First-principles data

BaHgPbSe3 (P-6) was studied in PBE0@PBE, where its calculated energy band gap equals 2.07 eV.

Mo$_2$Zr$_2$Se$_3$Te$_5$ (P3m1, trigonal) was studied in rev-vdW-DF2, where its electronic density of states near the Fermi level (within about 0.4 eV) equals 0.455 states/eV per atom.

Within GGA-PBE, Ta$_2$SnMgO$_8$ (Amm2, orthorhombic) (ε$_{biax}$ = -1% in the (010) plane) is found to have a maximum distance from Ta to its first-shell neighbors of 2.135 Å and a strain perpendicular to the (010) plane of 0.749 %.

Within AM05, Zn$_2$SrP$_2$ (P$\bar{3}$m1, trigonal) is found to have a calculated energy band gap of 0.83 eV. In experiments on Zn2SrP2 (P-3m1), the band gap is 1.7 eV (powder, diffuse reflectance).

Co2PdPtNi2 (P3m1) (-0.8% uniaxial strain along [0001]) was studied in GGA-PBEsol, where its electronic density of states near the Fermi level (within about 0.2 eV) equals 1.182 states/eV per atom, its spin polarization near the Fermi level equals -71.14 %, its largest atomic spin magnetic moment equals 1.859 μB, its strain energy equals 0.844 meV per atom and its tension-positive uniaxial stress equals -2.705 GPa.

Within GGA-PBEsol, Ti$_2$ZrPb$_3$O$_9$ (Pmm2, orthorhombic) (ε$_{biax}$ = -1% in the (001) plane) (remark: doubtful) is found to have a conduction-band effective mass of 1.09 m_e.

titanium orthosilicate (F$\bar{4}$3m, cubic) was studied in GGA-PBE (remark: doubtful), where its frequency of the lowest Γ-point optical mode (negative values denote imaginary frequencies) equals 23.01 1/cm.

Within GGA-PBEsol, ordered NaCl$_{0.8}$Br$_{0.2}$ (I4/mmm, tetragonal) (remark: without LO-TO splitting) is found to have a highest phonon wavenumber at q = 0 (without LO–TO splitting) of 226 1/cm.